First-principles data

## tetragonal CuO (cupric oxide) [P4$_{2}$/mmc, tetragonal]
PBE results
volume: 11.4 Å³/atom
experimental value: CuO (C2/c): volume = 10.13 Å³/atom (diffraction)

## LiNbO2 [P63/mmc]
r²SCAN results
volume: 9.5 Å³/atom
experimental value: volume = 9.66 Å³/atom (diffraction)

## In3Sb3SeTe8 [Cm]
PBE+D3 results
volume: 31.6 Å³/atom

## zinc-blende mercury selenide [F$\bar{4}$3m, cubic]
r²SCAN results
volume: 29.7 Å³/atom
experimental value: volume = 28.15 Å³/atom (diffraction)

## orthorhombic niobium nitride (Nb$_{3}$N$_{5}$) [Cmcm, orthorhombic]
PBEsol results
volume: 12.6 Å³/atom

## rhombohedral AlBAs$_{2}$ [R3m, rhombohedral]
PET-OMat-S (machine-learned potential) results
volume: 18.7 Å³/atom

## orthorhombic intermetallic MnCoPdNi [Pmm2, orthorhombic]
MACE-MPA-0 (machine-learned potential) results
volume: 12.9 Å³/atom

## monoclinic SnPbSi$_{4}$Ge$_{6}$ [Pm, monoclinic]
PBE results
volume: 24.8 Å³/atom

## orthorhombic magnesium zinc tin oxide (MgZnSnO$_{4}$) [Imma, orthorhombic]
LDA results
volume: 11.2 Å³/atom

## Pd3PtAl3Ge [R3]
MACE-MPA-0 (machine-learned potential) results
volume: 14.8 Å³/atom

## cubic Cs$_{2}$PbGeCl$_{6}$ [Fm$\bar{3}$m, cubic]
PBEsol results
volume: 31.7 Å³/atom

## tetragonal calcium cobalt phosphide (CaCo$_{2}$P$_{2}$) [I4/mmm, tetragonal]
PET-OMat-S (machine-learned potential) results
volume: 14.2 Å³/atom

## In2Ga4PSb5 [Pm]
LDA results
volume: 28.2 Å³/atom

## monoclinic Sb$_{4}$Se$_{3}$Te$_{2}$S [Pm, monoclinic]
PBE+D3(BJ) results
volume: 27.6 Å³/atom

## trigonal strontium tantalum niobium oxide (Sr$_{5}$Ta$_{2}$Nb$_{2}$O$_{15}$) [P$\bar{3}$m1, trigonal]
r²SCAN results
volume: 13.3 Å³/atom

## monoclinic GaAl$_{2}$As$_{2}$P [Cm, monoclinic]
PET-MAD-S 1.6+D3(BJ) (machine-learned potential) results
volume: 21.7 Å³/atom

## Li2CS3 [C2/c]
MACE-MPA-0 (machine-learned potential) results
remark: doubtful: it relaxed to a cell whose proportions differ from the given one's by over 8%
volume: 20.4 Å³/atom

## zinc-blende SiGe
PET-MAD-S 1.6 (machine-learned potential) results
volume: 21.4 Å³/atom

## matlockite (PbFCl)
RPBE results
volume: 22.3 Å³/atom
experimental value: volume = 20.32 Å³/atom (diffraction)

## monoclinic Pt$_{3}$S$_{2}$Se$_{4}$ [C2/m, monoclinic]
rev-vdW-DF2 results
volume: 20.1 Å³/atom

## rhombohedral intermetallic TaW$_{3}$ [R$\bar{3}$m, rhombohedral]
PET-OMAD-S (machine-learned potential) results
volume: 16.1 Å³/atom

## orthorhombic vanadium cobalt silicide (VCoSi) [Pnma, orthorhombic]
PBE results
volume: 12.0 Å³/atom
experimental value: volume = 12.23 Å³/atom (293 K, diffraction)

## monoclinic Ge$_{2}$Si$_{5}$C$_{5}$ [Cm, monoclinic]
PET-OMat-S (machine-learned potential) results
volume: 16.1 Å³/atom

## W2MoGe6 [C222]
PET-MAD-S 1.6 (machine-learned potential) results
volume: 14.9 Å³/atom